First-principles data

| Formula | Space group | Case | Method | Remark | Result | measured |
|---|---|---|---|---|---|---|
| Cd1 Mg3 Se6 Sn2 | P4mm | - | r2SCAN+rVV10 | - | formation enthalpy -0.64 eV/atom | - |
| Ag1 Co1 Cu1 Sn1 | Pmmm | +4.5% [010]/[100] shear strain | LAK | - | density of electronic states g(E) within roughly 0.2 eV on either side of the Fermi level 0.699 states/eV per atom; mean Fermi speed 3.427 10⁵ m/s; E<sub>strain</sub> 8.088 meV per atom; shear stress τ 3.529 GPa | - |
| Ag2 As2 Ba1 | I4/mmm | under 1 GPa | DFT-LDA | - | average volume per atom 21.7 A^3/atom | Ag2 As2 Ba1 (I4/mmm) at ambient pressure: volume = 23.02 Å³/atom (295 K, diffraction) |
| Hf1 Pt2 Se8 Sn1 | P2/m | +1.5% biaxial strain parallel to (001) | r2SCAN+rVV10 | - | average volume per atom 24.1 A^3/atom | - |
| Cd1 Fe6 Ga1 | P4/mmm | cell parameters taken from Fe<sub>6</sub>GaIn | LDA (VWN) | - | density of electronic states g(E) within roughly 0.2 eV on either side of the Fermi level 0.739 states/eV per atom; degree of spin polarisation around E<sub>F</sub> -51.37 %; largest local spin magnetic moment μ<sub>spin</sub> 2.531 Bohr magnetons | - |
| Co6 Pt1 Rh1 | P-6m2 | - | AM05 | - | density of electronic states g(E) within roughly 0.2 eV on either side of the Fermi level 0.842 states/eV per atom; degree of spin polarisation around E<sub>F</sub> -38.21 %; largest local spin magnetic moment μ<sub>spin</sub> 1.704 Bohr magnetons | - |
| Bi1 Cs1 S2 | R3m | - | r2SCAN meta-GGA | - | electron effective mass 0.26 m_e | - |
| As3 Be4 Cs1 | P4/mmm | +1.5% strain applied along the [001] axis | DFT (PBEsol) | - | average volume per atom 18.5 A^3/atom | - |
| CaC<sub>2</sub> (calcium carbide) | I4/mmm | +1.5% biaxial strain parallel to (001) | DFT (PBEsol) | - | electron effective mass 0.44 m_e | - |
| LaRhTl4Si2 | P4/mmm | - | r2SCAN+SOC | - | theoretical band-gap energy 0.00 eV | - |
| Ag1 Co1 Sb6 | R-3 | - | HSE06 hybrid DFT | - | theoretical band-gap energy 0.00 eV | - |
| Mn2AgAl3 | P4/mmm | -3% uniaxial strain along [001] | SCAN+rVV10 | - | density of electronic states g(E) within roughly 0.2 eV on either side of the Fermi level 0.460 states/eV per atom; degree of spin polarisation around E<sub>F</sub> -15.37 %; largest local spin magnetic moment μ<sub>spin</sub> 2.595 Bohr magnetons | - |
| As4 Ba1 O16 Sr1 Zr2 | C2/m | +2.4% [010]/[001] shear strain | DFT (PBEsol) | - | E<sub>strain</sub> 0.765 meV per atom; shear stress τ 0.661 GPa | - |
| C3 Mo4 Ta2 | C2/m | -2.4% (001) biaxial strain, out-of-plane dimension fixed | r2SCAN meta-GGA | - | density of electronic states g(E) within roughly 0.2 eV on either side of the Fermi level 0.389 states/eV per atom; E<sub>strain</sub> 31.96 meV per atom; mean in-plane normal stress in the tension-positive convention -17.52 GPa | - |
| Cl6 In1 Lu1 | C2/c | - | r2SCAN+D3(BJ) | doubtful: it includes the strain energy of another functional's geometry | formation enthalpy -2.01 eV/atom | - |
| Cr2 Ge2 Sc1 | I4/mmm | - | DFT (PBEsol) | - | average volume per atom 15.6 A^3/atom | - |